Simulation summary

PBEsol run on RbNaAsH in P3m1, No. 156 finished: elastic constant C13 = 5.29 GPa, elastic constant C33 = 22.86 GPa, elastic constant C44 = 6.32 GPa, Poisson's ratio (Hill average) = 0.250, longitudinal speed of sound in a polycrystal = 3.111 km/s, transverse speed of sound in a polycrystal = 1.797 km/s
PBEsol run on Na2PbGeCl6 in R3, No. 146 finished: elastic constant C13 = 14.65 GPa, elastic constant C33 = 25.92 GPa, elastic constant C44 = 8.71 GPa, Poisson's ratio (Hill average) = 0.350, longitudinal speed of sound in a polycrystal = 2.820 km/s, transverse speed of sound in a polycrystal = 1.356 km/s
PBEsol run on CaYSn2 in P4/mmm, No. 123 finished: elastic constant C13 = 42.05 GPa, elastic constant C33 = 101.6 GPa, elastic constant C44 = 30.77 GPa, Drude plasma energy (mean over directions) = 5.599 eV, Drude plasma energy (in the basal plane) = 6.152 eV, Drude plasma energy (along c) = 4.282 eV
r2SCAN run on EuZn3In in I4mm finished: elastic constant C13 = 49.82 GPa, elastic constant C33 = 76.45 GPa, elastic constant C44 = 17.16 GPa, largest spin moment on one atom = 6.885 μB, Poisson's ratio (Hill average) = 0.346, longitudinal speed of sound in a polycrystal = 3.394 km/s
r2SCAN run on EuMn2Bi2 in P-3m1, No. 164 (remark: not the ground state) finished: elastic constant C13 = 23.80 GPa, elastic constant C33 = 64.53 GPa, elastic constant C44 = 22.42 GPa, largest spin moment on one atom = 7.041 μB, Poisson's ratio (Hill average) = 0.265, longitudinal speed of sound in a polycrystal = 2.991 km/s
HSE06 run on ZrPt2Ni in P4/mmm, No. 123 finished: elastic constant C13 = 162.0 GPa, elastic constant C33 = 354.2 GPa, elastic constant C44 = 119.0 GPa, Poisson's ratio (Hill average) = 0.289, longitudinal speed of sound in a polycrystal = 5.001 km/s, transverse speed of sound in a polycrystal = 2.726 km/s
HSE06+D3(BJ) run on WMoS2Se2 in P-6m2 finished: elastic constant C13 = 14.57 GPa, elastic constant C33 = 87.77 GPa, elastic constant C44 = 31.07 GPa, Poisson's ratio (Hill average) = 0.190
r2SCAN run on Ba2Sr2As2O in I4/mmm, No. 139 finished: elastic constant C13 = 22.61 GPa, elastic constant C33 = 85.65 GPa, elastic constant C44 = 23.78 GPa, Poisson's ratio (Hill average) = 0.232, longitudinal speed of sound in a polycrystal = 4.231 km/s, transverse speed of sound in a polycrystal = 2.498 km/s
r2SCAN run on NbAl in P63/mmc finished: elastic constant C13 = 76.67 GPa, elastic constant C33 = 309.1 GPa, elastic constant C44 = 94.25 GPa, Poisson's ratio (Hill average) = 0.297, longitudinal speed of sound in a polycrystal = 6.466 km/s, transverse speed of sound in a polycrystal = 3.476 km/s
PBEsol run on KScTe2 in P-3m1, No. 164 finished: elastic constant C13 = 18.73 GPa, elastic constant C33 = 63.49 GPa, elastic constant C44 = 19.87 GPa, Poisson's ratio (Hill average) = 0.254, longitudinal speed of sound in a polycrystal = 3.649 km/s, transverse speed of sound in a polycrystal = 2.095 km/s
PBEsol run on Sc2RhPt in P4/mmm finished: elastic constant C13 = 141.8 GPa, elastic constant C33 = 168.8 GPa, elastic constant C44 = 59.30 GPa, Poisson's ratio (Hill average) = 0.381, longitudinal speed of sound in a polycrystal = 4.615 km/s, transverse speed of sound in a polycrystal = 2.025 km/s
PBEsol run on V2Tl in I4/mmm, No. 139 finished: elastic constant C13 = 95.06 GPa, elastic constant C33 = 208.4 GPa, elastic constant C44 = 101.8 GPa, Poisson's ratio (Hill average) = 0.254, longitudinal speed of sound in a polycrystal = 4.932 km/s, transverse speed of sound in a polycrystal = 2.833 km/s
PBEsol run on NaLuTe2 in R-3m finished: elastic constant C13 = 19.80 GPa, elastic constant C33 = 47.11 GPa, elastic constant C44 = 19.69 GPa, Poisson's ratio (Hill average) = 0.243, longitudinal speed of sound in a polycrystal = 3.107 km/s, transverse speed of sound in a polycrystal = 1.810 km/s
r2SCAN run on Sr4Sb2O in I4mm, No. 107 finished: elastic constant C13 = 25.38 GPa, elastic constant C33 = 53.90 GPa, elastic constant C44 = 27.18 GPa, Poisson's ratio (Hill average) = 0.223, longitudinal speed of sound in a polycrystal = 4.100 km/s, transverse speed of sound in a polycrystal = 2.447 km/s
PBEsol run on Y2VCu3 in R-3m, No. 166 finished: elastic constant C13 = 69.32 GPa, elastic constant C33 = 153.3 GPa, elastic constant C44 = 33.49 GPa, largest spin moment on one atom = 2.093 μB, Poisson's ratio (Hill average) = 0.351, longitudinal speed of sound in a polycrystal = 4.321 km/s
HSE06 run on TlPbI3 in R-3, No. 148 finished: elastic constant C13 = 11.03 GPa, elastic constant C33 = 15.83 GPa, elastic constant C44 = 4.47 GPa, Poisson's ratio (Hill average) = 0.391, longitudinal speed of sound in a polycrystal = 1.759 km/s, transverse speed of sound in a polycrystal = 0.745 km/s
rVV10 run on Mo2SSeTe2 in R3m finished: elastic constant C13 = 17.97 GPa, elastic constant C33 = 52.71 GPa, elastic constant C44 = 16.65 GPa, Poisson's ratio (Hill average) = 0.239
LDA run on hcp Ru finished: elastic constant C13 = 206.0 GPa, elastic constant C33 = 753.0 GPa, elastic constant C44 = 218.0 GPa, Poisson's ratio (Hill average) = 0.243, longitudinal speed of sound in a polycrystal = 7.262 km/s, transverse speed of sound in a polycrystal = 4.230 km/s; vs measured: C13 = 168.2 GPa (hcp), C33 = 640.5 GPa, C44 = 189.2 GPa (hexagonal, single crystal, 293 K, ultrasonic), Poisson's ratio = 0.25 (hcp), longitudinal speed of sound = 6.78 km/s (single crystal, 295 K), transverse speed of sound = 3740 m/s (hcp)
PBEsol run on Sr3S2Te in P-3m1, No. 164 finished: elastic constant C13 = 31.83 GPa, elastic constant C33 = 75.08 GPa, elastic constant C44 = 38.18 GPa, Poisson's ratio (Hill average) = 0.237, longitudinal speed of sound in a polycrystal = 4.477 km/s, transverse speed of sound in a polycrystal = 2.628 km/s
r2SCAN run on GeHfO3 in R3m, No. 160 finished: elastic constant C13 = 88.29 GPa, elastic constant C33 = 133.7 GPa, elastic constant C44 = 45.13 GPa, Poisson's ratio (Hill average) = 0.332, longitudinal speed of sound in a polycrystal = 5.307 km/s, transverse speed of sound in a polycrystal = 2.662 km/s
LDA run on MgTlO6I in P312, No. 149 finished: elastic constant C13 = 89.56 GPa, elastic constant C33 = 180.8 GPa, elastic constant C44 = 45.20 GPa, Poisson's ratio (Hill average) = 0.322, longitudinal speed of sound in a polycrystal = 5.448 km/s, transverse speed of sound in a polycrystal = 2.793 km/s
PBEsol run on Ga5PAs4 in I-4, No. 82 finished: elastic constant C13 = 51.28 GPa, elastic constant C33 = 114.4 GPa, elastic constant C44 = 57.34 GPa, Poisson's ratio (Hill average) = 0.242, Vickers hardness (empirical estimate) = 6.813 GPa, longitudinal speed of sound in a polycrystal = 5.095 km/s
PBEsol run on Cs3Rb2AuSb2 in R-3m finished: elastic constant C13 = 4.66 GPa, elastic constant C33 = 38.46 GPa, elastic constant C44 = 4.09 GPa, Poisson's ratio (Hill average) = 0.302, longitudinal speed of sound in a polycrystal = 2.219 km/s, transverse speed of sound in a polycrystal = 1.181 km/s
PBEsol run on CaMgSe2 in R-3m, No. 166 finished: elastic constant C13 = 36.13 GPa, elastic constant C33 = 102.8 GPa, elastic constant C44 = 39.22 GPa, Poisson's ratio (Hill average) = 0.243, longitudinal speed of sound in a polycrystal = 5.108 km/s, transverse speed of sound in a polycrystal = 2.977 km/s